Calculated properties

RuPdIr2Ge4 (Pm, monoclinic) | PBE | cell volume per atom 16.0 Å^3/atom
In5P2As3 (R3m, rhombohedral) | GFN1-xTB (tight binding) | cell volume per atom 27.4 Å^3/atom
Li2NiCuO4 (Imma) | SevenNet-0 (machine-learned potential) | cell volume per atom 9.0 Å^3/atom
rock-salt SrTe (Fm-3m, cubic), ε_biax = +0.8% in the (001) plane | LDA | cell volume per atom 35.5 Å^3/atom
GeSi11 (P-4m2, tetragonal), ε_biax = +1.2% in the (001) plane | LDA | cell volume per atom 20.0 Å^3/atom
Ga3AlN4 (Cm, monoclinic), +3% [001] uniaxial strain | GFN1-xTB (tight binding) | cell volume per atom 13.0 Å^3/atom
Sc2ZrAs2Se2 (Pmmm, orthorhombic), ε_biax = -1% in the (001) plane | PET-OMAD-S (machine-learned potential) | cell volume per atom 21.5 Å^3/atom
Hf3ZrO8 (P1), +1.5% biaxial strain in the (001) plane | r²SCAN | cell volume per atom 11.3 Å^3/atom
Mg3Y2As4 (P-43m, cubic), ε_biax = +1.5% in the (001) plane | MACE-MPA-0 (machine-learned potential) | cell volume per atom 29.9 Å^3/atom
HfGeO4 (I-4m2) | PBE | cell volume per atom 12.6 Å^3/atom [lab value: HfGeO4 (I41/a): volume = 10.34 Å³/atom (diffraction)]
β-NaFeO2-type ZnGeN2, ε_biax = -2.4% in the (010) plane | PBE | cell volume per atom 11.4 Å^3/atom [lab value: unstrained ZnGeN2 (Pna21): volume = 11.40 Å³/atom (diffraction)]
Ge2N2O (Cmc2_1, orthorhombic), ε_biax = +1.2% in the (100) plane | MACE-MPA-0 (machine-learned potential) | cell volume per atom 14.4 Å^3/atom [lab value: unstrained Ge2N2O (Cmc21): volume = 13.68 Å³/atom (diffraction)]